First-principles data

LDA gives ScInGa2O6 [P-3m1, trigonal] (+3% shear strain between [0001] and [1-100]) an electron band mass of 0.28 m_0.
PBEsol+D3(BJ)-ATM predicts that TiSi3O8 [P-4m2, tetragonal] (+1% uniaxial strain along [001]) (remark: doubtful) has a reciprocal of the direction-averaged inverse hole effective mass of 1.530 m_0.
PET-OMAD-S (machine-learned potential) gives 4H-SiC (-0.5% biaxial strain in the (0001) plane) a V/N of 10.3 Å^3/atom. When unstrained SiC (R3m) is measured, the volume is 10.33 Å³/atom (diffraction).
LDA+U predicts that Sr3VMnO8 [R3m, rhombohedral] (+3% biaxial strain in the (0001) plane) has a reciprocal of the direction-averaged inverse hole effective mass of 3.545 m_0 and a maximum atom-resolved spin moment of 1.895 μ_B.
LDA gives WMoS4 [P-6m2, hexagonal] an enthalpy of formation of -1.23 eV atom⁻¹.
rev-vdW-DF2 predicts that Ge3BiGaTe6 [R3m, rhombohedral] (+2.4% biaxial strain in the (0001) plane, other dimensions held) has a mean nearest-neighbour distance of 2.925 Å, a d_min(Ge–first shell) of 2.856 Å and a longest center-to-vertex distance in the Ge coordination polyhedron of 3.246 Å.
PBE+D3 gives Al2Ga2PAs3 [Cm, monoclinic] a calculated energy band gap of 1.10 eV.
PBEsol gives spinel MgRh2O4 (+2% biaxial strain in the (111) plane) (remark: doubtful) a reciprocal of the direction-averaged inverse hole effective mass of 4.787 m_0 and a strain energy E_s of 6.664 meV per atom.
PBE gives ScSb3Se3Te3 [Cm, monoclinic] (at 2 GPa) a unit-cell edge length a of 14.08 Å, a b lattice parameter of 4.007 Å, a lattice constant c of 10.24 Å, a density ρ of 5.925 g/cm³, a mean nearest-neighbour distance of 2.762 Å and a d_min(Sb–first shell) of 2.729 Å.
Stillinger-Weber (force field) predicts that CdZnS2 [P3m1] (on the lattice of CdZnSe2) has a modulus of rigidity (Hill average) of 36.33 GPa, a VRH-averaged elastic modulus E of 88.38 GPa, a C11 of 106.2 GPa, a C12 of 29.90 GPa, a C13 of 22.88 GPa and a C33 of 104.2 GPa.
MS2 gives ReMoS3Se [P3m1] a near-Fermi-level density of states (DOS, window half-width ≈ 0.2 eV) of 0.463 states/eV per atom, a spin polarisation near the Fermi level of 28.28 % and a maximum atom-resolved spin moment of 0.473 μ_B.
LDA predicts that Zn3PSb [Pmm2, orthorhombic] (+1.2% biaxial strain in the (001) plane) (remark: doubtful) has a strain energy E_s of 1.730 meV per atom.
PBE predicts that tetragonal SrHfO3 has a lowest ω_opt(Γ) (< 0 if imaginary) of -76.67 1/cm, a one-third of the trace of the high-frequency dielectric tensor of 4.369, a directionally averaged long-wavelength refractive index of 2.090 and a birefringence (n_e − n_o) of 0.029.
LDA gives HfSiC2 [Pmm2, orthorhombic] a V/N of 12.0 Å^3/atom.
PBEsol predicts that CO2 [P6222] (remark: without LO-TO splitting) has a maximum zone-center phonon frequency (no LO-TO splitting) of 1241 1/cm. In experiments on CO2 (alpha-CO2 (cubic), Pa-3), the highest zone-centre phonon is 2344 cm⁻¹ (film, 65 K, infrared transmission spectroscopy).
rVV10 gives MoWTe4 [C2/m, monoclinic] a unit-cell edge length a of 29.17 Å, a b lattice parameter of 3.599 Å, a lattice constant c of 6.233 Å, a density ρ of 8.210 g/cm³, a mean nearest-neighbour distance of 2.765 Å and an interaxial angle β in the conventional cell of 102.3 °.
r²SCAN+rVV10 gives HfCoNiSi2 [I-4m2, tetragonal] a near-Fermi-level density of states (DOS, window half-width ≈ 0.2 eV) of 0.377 states/eV per atom, a spin polarisation near the Fermi level of 3.71 % and a maximum atom-resolved spin moment of 0.902 μ_B.
PBE+D3(BJ) gives SiTe2 [Ibam, orthorhombic] a density ρ of 4.907 g/cm³, a mean nearest-neighbour distance of 2.540 Å, a unit-cell edge length a of 6.581 Å, a b lattice parameter of 9.175 Å, a lattice constant c of 6.351 Å and an average Te-site bond length (2 nearest neighbors) of 2.540 Å. Experimentally, SiTe2 (CdI2 type, P-3m1) has a density of 4.39 g/cm³ (pycnometry).
r²SCAN gives rutile SnO2 [P42/mnm, tetragonal] (started as Imma) an enthalpy of formation of -1.87 eV atom⁻¹. Experiment gives SnO2 (P42/mnm) a formation enthalpy of -138.8 kcal/mol, or -2.006 eV/atom (rutile).
PBE predicts that rutile-type PdF2 [P42/mnm, tetragonal] has a near-Fermi-level density of states (DOS, window half-width ≈ 0.2 eV) of 0.767 states/eV per atom.
PBE predicts that Ca3FeCu2Pb3 [Imm2, orthorhombic] has a V/N of 23.9 Å^3/atom.
rSCAN predicts that TiVSi4 [Amm2, orthorhombic] (+3.6% biaxial strain in the (001) plane) has a near-Fermi-level density of states (DOS, window half-width ≈ 0.2 eV) of 0.459 states/eV per atom.
MACE-MPA-0 (machine-learned potential) predicts that ScAl2 [Fd-3m, cubic] (on the lattice of ErAl2) has an aggregate compressional wave velocity V_P of 6.885 km s⁻¹, a speed of sound (shear waves, polycrystal) of 4.363 km s⁻¹ and a θ_D from elastic constants of 526.0 K.
PBEsol predicts that ScZnInO4 [R3m] (+2% biaxial strain in the (0001) plane) has a strain energy E_s of 9.076 meV per atom and an average of the two in-plane principal stresses (tension taken as positive) of 5.737 GPa.
PBE+D3(BJ) gives W3ZrSe8 [Pmm2] (+0.5% uniaxial strain along [001]) a longest center-to-vertex distance in the Se coordination polyhedron of 2.684 Å and a mean transverse strain ε_trans of -0.086 %.
PBEsol predicts that TiCrN2 [P-3m1, trigonal] (-0.5% biaxial strain in the (0001) plane) has a V/N of 8.8 Å^3/atom.
vdW-DF predicts that LiNiO2 [P4/mmm, tetragonal] has a near-Fermi-level density of states (DOS, window half-width ≈ 0.2 eV) of 0.766 states/eV per atom, a mean Fermi speed of 3.278 10⁵ m/s, a modulus of rigidity (Hill average) of 85.20 GPa, a VRH-averaged elastic modulus E of 214.8 GPa, a C11 of 216.0 GPa and a C12 of 112.3 GPa.
TPSS gives Ta2WZrSi4 [Pmm2] (remark: doubtful: it includes the strain energy of another functional's geometry) an enthalpy of formation of -0.28 eV atom⁻¹.
GW (G0W0 from PBE) gives PbSiCl6 [P312] (+2.25% shear strain between [11-20] and [0001]) a calculated minimum direct energy gap of 5.574 eV.
PBEsol predicts that InGa2Al2As5 [I-4m2, tetragonal] has an electron band mass of 0.05 m_0.
HSE06@PBE predicts that BaMg2Bi2 [P-3m1] (+2.4% uniaxial strain along [0001], other dimensions held) has a calculated energy band gap of 1.19 eV.
PET-MAD-S 1.6 (machine-learned potential) gives MoPb2 [P6222] (remark: without LO-TO splitting) a maximum zone-center phonon frequency (no LO-TO splitting) of 156 1/cm.